{"formula": "Mg2Pt3Pd8", "sg": "P-1", "case": "neutral magnesium vacancy, relative to the pure elements, supercell of 26 atoms", "xc": "rev-vdW-DF2", "remark": "doubtful: it includes the strain energy of another functional's geometry", "defect formation energy [eV]": 3.20}
{"formula": "(110) ScFeAl2 surface", "sg": "P4/mmm", "case": "slab thickness = 8.3 Å", "xc": "r²SCAN+rVV10", "surface energy [J/m²]": 1.68}
{"formula": "Mg3ZnIn2", "sg": "P4/mmm", "case": "neutral Mg-on-In antisite, 24-atom cell", "xc": "LDA (VWN)", "density of states within about 0.4 eV of the Fermi level [states/eV per atom]": 0.394}
{"formula": "(11-20) YNi4ZnSn2 surface", "sg": "R-3m", "case": "slab thickness = 10.5 Å", "xc": "HISS", "density of states within about 0.2 eV of the Fermi level [states/eV per atom]": 0.358}
{"formula": "MgCd2Se3", "sg": "C2", "xc": "hybrid DFT (HSE06)", "energy of formation [eV per atom]": -0.86}
{"formula": "(110) Cs2RbFeF6 surface", "sg": "Fm-3m", "case": "slab thickness = 6.5 Å", "xc": "HISS", "remark": "doubtful: it includes the strain energy of another functional's geometry", "surface energy [J/m²]": 0.27}
{"formula": "Sr2SeBr2", "case": "chlorine at the bromine position in a sheet, 1 out of 14", "xc": "hybrid DFT (HSE06)", "calculated widest gap near the Fermi level [eV]": 4.491, "calculated gap between filled and empty levels [eV]": 4.491}
{"formula": "Fe2Co2Al7", "sg": "C2/m", "xc": "hybrid DFT (HSE06)", "density of states within about 0.4 eV of the Fermi level [states/eV per atom]": 0.158, "spin polarisation near the Fermi level [%]": 12.30, "largest spin moment on one atom [μB]": 2.369}
{"formula": "HfTiS2Se2", "sg": "P2/m", "xc": "rev-vdW-DF2", "density of states within about 0.4 eV of the Fermi level [states/eV per atom]": 0.216}
{"formula": "Al8P5Bi2As", "sg": "Pm", "xc": "LC-ωPBE", "calculated band gap [eV]": 4.71}
{"formula": "(010) HfPd6Zn5 surface", "sg": "Cmmm", "case": "slab thickness = 6.0 Å", "xc": "HSE12", "work function [eV]": 4.37}
{"formula": "LiAlSe2", "sg": "I-42d", "xc": "HSEsol", "calculated band gap [eV]": 3.87, "experiment": "LiAlSe2 (Pna21): band gap = 3.6 eV (powder, optical band gap)"}
{"formula": "(100) Zr3CoSi2 surface", "sg": "Pnma", "case": "slab thickness = 10.5 Å", "xc": "DFT (r2SCAN)", "density of states within about 0.2 eV of the Fermi level [states/eV per atom]": 0.625}
{"formula": "KNa2Ag3P2", "sg": "R-3m", "case": "neutral K vacancy, 32-atom cell, from the pure elements", "xc": "PET-OMAD-S+D3(BJ) (machine-learned potential)", "defect formation energy [eV]": 2.25}
{"formula": "Ni3Al8", "sg": "C2/m", "case": "gold at the nickel position (next to 12 Al), 1 out of 9", "xc": "r²SCAN+rVV10", "substitution energy [eV]": 0.79}
{"formula": "D019 Ti3Sn", "sg": "P63/mmc", "xc": "DFT (r2SCAN)", "volume [Å³ per atom]": 17.9}
{"formula": "Ti2VC2", "sg": "C2/m", "case": "neutral V vacancy, 30-atom cell", "xc": "hybrid DFT (HSE06)", "remark": "doubtful: the average over energy may be far from the value at the Fermi level itself, and can even change the other way", "density of states within about 0.4 eV of the Fermi level [states/eV per atom]": 0.366}
{"formula": "La12AgAu2Zn6Al3", "sg": "C2", "xc": "hybrid DFT (HSE06)", "remark": "doubtful: it includes the strain energy of another functional's geometry", "energy of mixing from La4AgZn2Al and La4AuZn2Al in the C2/m structure [meV/atom]": -1.056}
{"formula": "(100) SbTeSe surface", "sg": "C2/m", "case": "slab thickness = 18.8 Å", "xc": "PET-OMAD-S (machine-learned potential)", "surface energy [J/m²]": 0.21}
{"formula": "(001) TiNb4 surface", "sg": "C2/m", "case": "slab thickness = 8.3 Å", "xc": "DFT (r2SCAN)", "work function [eV]": 3.55}
{"formula": "BaBr2", "sg": "P31m", "case": "lanthanum at the barium position (site 1 of 2), 1 out of 9", "xc": "DFT (PBEsol)", "calculated widest gap near the Fermi level [eV]": 3.472, "calculated gap between filled and empty levels [eV]": 0.000}
{"formula": "Ta7Rh6", "sg": "R-3m", "xc": "r²SCAN+D3(BJ)-ATM+SOC", "calculated band gap [eV]": 0.00}
{"formula": "(11-20) wurtsalt ZnZrN2 surface", "case": "slab thickness = 9.8 Å", "xc": "SCAN+rVV10", "remark": "doubtful: it includes the strain energy of another functional's geometry", "surface energy [J/m²]": 1.78}
{"formula": "NaBGeO4", "sg": "I-4", "case": "(100) surface, 12.1 Å film", "xc": "HSEsol+SOC", "ionization potential [eV]": 7.61}